Calculated properties

As measured, unstrained C (diamond, Fd-3m) has a smallest direct gap of 7.02 eV (single crystal, 295 K, type IIb, optical). We ran GW (G0W0 from PBE) on diamond (C) (ε_biax = +3.6% in the (001) plane, all other strains zero) and found that its calculated minimum direct band gap is 6.533 eV.
When GeSi15 [Amm2] ((010) biaxial strain, ε = -1.6%) is calculated with Tersoff (force field), the volume is 19.8 Å³/atom.
Experiment gives unstrained GeTe (Fm-3m) a volume of 27.27 Å³/atom (diffraction). When α-GeTe [R3m] (+0.8% biaxial strain in the (11-20) plane) is calculated with DFT (PBEsol), the volume is 26.6 Å³/atom.
We ran DFT (LDA) on CSi2 [P-3m1] and found that its volume is 14.5 Å³/atom.
We ran DFT (PBEsol) on Fe2KAs2 [I4/mmm] and found that its volume is 18.9 Å³/atom.
Measurements on Se (P3221) at ambient pressure find a volume of 27.10 Å³/atom (diffraction). When gray Se (at p = 2 GPa) is calculated with PET-OMAD-S+D3(BJ) (machine-learned potential) (remark: doubtful: it relaxed to a cell whose proportions differ from the given one's by over 8%), the volume is 21.5 Å³/atom.
When SnCoAg [I4/mmm] is calculated with PET-OMat-S (machine-learned potential), the bulk modulus K is 101 GPa.
When Pb3SeO6 [Cmcm] is calculated with rVV10 (remark: doubtful), the directional harmonic mean hole mass ⟨1/mh*⟩⁻¹ is 3.140 mₑ.